First-principles data

Task: estimate the r2SCAN result for monoclinic Rb2GaAlSn4 (101) [P21, No. 4].
Answer: E_surf 0.36 J m⁻²

Task: estimate the r2SCAN+rVV10 result for monoclinic IrSiS [P21/c, No. 14].
Answer: magnetic moment 0.00 μB per atom

Task: estimate the HSE06 result for tetragonal Cd2AuGaTe4 [I-42m, No. 121].
Answer: calculated smallest direct gap 0.88 eV

Task: estimate the r2SCAN result for hexagonal Na3B4C4 [P-6m2, No. 187].
Answer: mass density 2.38 g cm⁻³, energy relative to the most stable decomposition products 83 meV/atom, E_coh 5.38 eV per atom and Fermi-level density of states 0.21 per eV per atom

Q: What does HISS give for BeSiO3 [Ibam]?
A: The calculated HISS band gap is 8.62 eV and the calculated smallest vertical gap relative to the band gap Eg, both from HISS is 0.18 eV.

Q: What does Boltzmann equation in r2SCAN give for orthorhombic MgBe2O3 [Cmc21, No. 36] (temperature: 300)?
A: The mean phonon thermal conductivity at room temperature calculated with the r2SCAN functional is 33.3 W/(m K), the smallest eigenvalue of the κL tensor at room temperature (r2SCAN-BTE) is 27.75 W/(m K), the r2SCAN Boltzmann-transport lattice thermal conductivity anisotropy (highest/lowest direction) at room temperature is 1.42, the mean relative phonon linewidth at room temperature (BTE, r2SCAN) is 0.73 % and the fraction of the phonon thermal conductivity carried by interband tunneling at room temperature (r2SCAN BTE) is 1.37 %.

Q: What does G0W0 from r2SCAN give for rhombohedral YAl3(BO3)3(OH)3 [R3, No. 146] (start: r²SCAN)?
A: The lowest direct Eg^QP (G0W0 from r2SCAN) is 9.34 eV and the energy difference between the lowest direct and fundamental quasiparticle gaps (G₀W₀, r²SCAN starting point) is 0.02 eV.

Q: What does r2SCAN give for diopside (calcium magnesium metasilicate)?
A: The atomic volume is 11.0 A^3/atom.
As measured, it has a volume of 10.93 Å³/atom (10 K, diffraction).

Q: What does r2SCAN+U+rVV10 give for LiCuO2 [Fd-3m]?
A: The maximum on-site magnetic moment is 0.99 μ_B, the saturation magnetic polarisation Js is 0.69 T and the lowest energy among non-FM spin configurations, referenced to FM is 22 meV per magnetic atom.

Q: What does r2SCAN give for DyScSb2 [R-3m]?
A: The ρph(300 K) along the best-conducting direction (r2SCAN) is 18.84 μΩ-cm, the resistivity anisotropy ρ_max/ρ_min (r2SCAN) is 1.02, the Ziman resistivity ρe-ph at T = 77 K is 2.95 μΩ-cm, the temperature coefficient of the phonon-limited resistivity at room temperature in r2SCAN is 0.362 % per K, the Drude relaxation time at room temperature (r2SCAN) is 40.7 fs and the intraband plasma energy at the r2SCAN level is 2.51 eV.

Task: estimate the a photodiode's simulation (drift-diffusion from r2SCAN and HSE06, with an input set by hand) result for monoclinic SrLaGaSnO6 [P21, No. 4] (wavelength: 248, thickness: 2000, diameter: 50, bias: 3, gap: HSE06, bands: semilocal, shift: 0.2) (remark: with an input set by hand).
Answer: bandwidth (BW) as a photodiode 4.48 GHz, quantum efficiency η at λ = 248 nm 100 %, bandwidth-efficiency product 4.47 GHz and saturation photocurrent density 784.3 A/cm²

Task: estimate the r2SCAN result for tetragonal InNb2O6 [P42/mnm, No. 136].
Answer: atomic volume 12.1 A^3/atom

Task: estimate the r2SCAN result for tetragonal Sc2FeC2 [I4/mmm, No. 139].
Answer: magnetic moment 0.00 μB per atom

Task: estimate the r2SCAN with the coupling to phonons result for orthorhombic PdBe2 [Pnma, No. 62].
Answer: Sommerfeld coefficient γ (r2SCAN, SOC-corrected where applicable) 2.22 mJ/(mol K²)

Task: estimate the r2SCAN+rVV10 result for triclinic (CF4)(NOF3) [P1, No. 1].
Answer: mass density 2.40 g cm⁻³, energy relative to the most stable decomposition products 0 meV/atom and E_coh 3.44 eV per atom

Q: What does r2SCAN+rVV10 give for rhombohedral ordered Cd0.8Zn0.2Te [R3m, No. 160]?
A: The E_form is -0.51 eV per atom.

Q: What does r2SCAN give for cubic scandium monotelluride (100) [Fm-3m, No. 225]?
A: The E_vac − EF is 3.47 eV.

Q: What does HSE06 give for LuCuO2 [R-3m] (temperature: 300)?
A: The c-axis lattice thermal conductivity at room temperature from the Boltzmann transport equation with HSE06 is 34.37 W/(m K).

Task: estimate the HSE06 result for AgBiSnSeS2 [P3m1].
Answer: calculated smallest direct gap 0.91 eV

Task: estimate the r2SCAN+rVV10 result for monoclinic KNaAl2Sb8 [Pm, No. 6].
Answer: magnetic moment 0.00 μB per atom

Task: estimate the r2SCAN+U result for MgNiP2O7 [P21] (remark: the magnetic order is undecided).
Answer: maximum on-site magnetic moment 1.69 μ_B, saturation magnetic polarisation Js 0.00 T and lowest energy among non-FM spin configurations, referenced to FM 0.0 meV per magnetic atom

Q: What does r2SCAN give for ScSbO4 [P-421m]?
A: The atomic volume is 11.8 A^3/atom.

Task: estimate the r2SCAN result for orthorhombic ThTc2SiC [Cmcm, No. 63].
Answer: atomic volume 16.1 A^3/atom

Task: estimate the r2SCAN+rVV10 result for rhombohedral AgGaAl2 (10-17) [R-3m, No. 166].
Answer: E_vac − EF 4.37 eV

Task: estimate the r2SCAN+rVV10 result for tetragonal Tb5BS4 [I4/m, No. 87].
Answer: mass density 7.42 g cm⁻³, energy relative to the most stable decomposition products 7 meV/atom and Fermi-level density of states 0.26 per eV per atom

Task: estimate the r2SCAN+U result for monoclinic Cu2Ta4O11 (10-1) [C2/c, No. 15].
Answer: VBM depth below vacuum 6.18 eV

Task: estimate the r2SCAN result for monoclinic Sr2CeHfO6 [P21/c, No. 14].
Answer: magnetic moment 0.00 μB per atom

Q: What does HSE06 with spin-orbit coupling where it matters, over all directions give for tetragonal LiCa2SbO [P4/mmm, No. 123]?
A: The electron band mass is 0.20 mₑ.

Task: estimate the HSE06 result for CuNOF4 [P-1].
Answer: calculated smallest direct gap 3.55 eV

Q: What does Boltzmann equation in r2SCAN give for rhombohedral YMo(BO3)2 [R-3, No. 148] (temperature: 300)?
A: The mean relative phonon linewidth at room temperature (BTE, r2SCAN) is 1.36 % and the fraction of the phonon thermal conductivity carried by interband tunneling at room temperature (r2SCAN BTE) is 2.64 %.

Task: estimate the G0W0 from r2SCAN, with spin-orbit coupling where it matters, at 300 K result for rhombohedral Mg2Sc3SbS8 [R-3m, No. 166] (start: r²SCAN, carriers: holes).
Answer: hole DOS effective mass (G0W0) 3.56 mₑ

Q: What does r2SCAN give for D022 tantalum trialuminide (110)?
A: The E_vac − EF is 4.03 eV.
Experiment gives TaAl3 (phase not stated) a work function of 3 eV (1500 K, approximate).